Calculations on Li4CuCl5 (#160) with TPSS (remark: doubtful: it includes the strain energy of another functional's geometry) yield a ΔHf of -1.56 eV/atom. Calculations on YScZr6Cu4 (#107) with DFT (r2SCAN) yield an average volume per atom of 19.9 Å³/atom. With hybrid DFT (HSE06), we obtain for ZnGaAsS (#160) (biaxially strained by +0.8% in the (0001) plane) a (0001) out-of-plane strain of -0.392 %. Calculations on CdZn3O4 (#115) ((001) plane strained biaxially by -2.25%, remaining dimensions unchanged) with PBE0 yield a calculated energy band gap of 2.53 eV. In experiments on CdZn3O4 (alloy, P63mc), the band gap is 2.46 eV (film, near-band-edge luminescence). With DFT (PBEsol), we obtain for Hg3Zn2S5 (I-4m2) a calculated Eg^dir of 0.218 eV. Calculations on BaCo2Si (#59) with MACE-MPA-0 (machine-learned potential) yield a bulk modulus of 66 GPa. With DFT (r2SCAN), we obtain for Zn2SbMn3O8 (#166) (remark: not the ground state) a bulk modulus of 158 GPa. With WC, we obtain for VRu2MoN4 (#156) a density of electronic states g(E) within roughly 0.2 eV on either side of the Fermi level of 0.691 states/eV per atom. Calculations on Fe7InN2 (#123) with WC yield an average volume per atom of 10.7 Å³/atom. With rVV10, we obtain for VSn2Se6 (#162) (remark: not the ground state; doubtful) a bulk modulus of 38 GPa. With hybrid DFT (HSE06), we obtain for Ba2Sr2Se3Te (#139) a unit cell dimension a of 6.616 Å, a c of 13.06 Å, a ρ_calc of 4.731 g/cc, a nearest-neighbor distance averaged over all atoms of 3.228 Å, a minimum first-shell coordination distance d_min of Ba of 3.265 Å and a maximum distance from Ba to its first-shell neighbors of 3.308 Å. With hybrid DFT (HSE06), we obtain for Cd2Al2O5 (#160) a calculated energy band gap of 1.81 eV. With DFT (r2SCAN), we obtain for Cu3BiS4 (I-42m) a ΔHf of -0.30 eV/atom. With DFT-LDA, we obtain for Zr4C2AsO (#166) a calculated energy band gap of 0.00 eV. With DFT (r2SCAN), we obtain for SrRuSn3 (I4mm) (on the lattice of SrNiSn3) a density of electronic states g(E) within roughly 0.2 eV on either side of the Fermi level of 0.650 states/eV per atom. With DFT (r2SCAN), we obtain for CuAgCdGeSe2Te2 (#1) (uniaxially strained by +2% along [010], zero transverse strain) an E_strain of 2.134 meV/atom and a σ (uniaxial, tension positive) of 1.329 GPa.